Calculated properties

- ZnCdO2 (P-4m2): SevenNet-0 (machine-learned potential) mean atomic volume 15 Å³/atom
- L12 Ni3Fe: EAM (force field) mean atomic volume 11 Å³/atom [observed: volume 11.14 Å³/atom (diffraction)]
- Ag (Fm-3m): GGA-PBEsol (remark: doubtful) mean atomic volume 17 Å³/atom [observed: volume 17.06 Å³/atom (diffraction)]
- In2AlGaN4 (I-4), 3 + 3 superlattice: PET-OMat-S (machine-learned potential) mean atomic volume 13 Å³/atom
- Ti2PBr (P-6m2): revTPSS mean atomic volume 16 Å³/atom
- VO2(R): SevenNet-0 (machine-learned potential) mean atomic volume 10 Å³/atom [observed: volume 9.77 Å³/atom (diffraction)]
- Cs2Cd2Br3Cl3 (R-3m), 2 + 2 superlattice: GGA-PBEsol mean atomic volume 31 Å³/atom
- PdNiSiGe (P21), 2 + 2 superlattice: GGA-PBE mean atomic volume 14 Å³/atom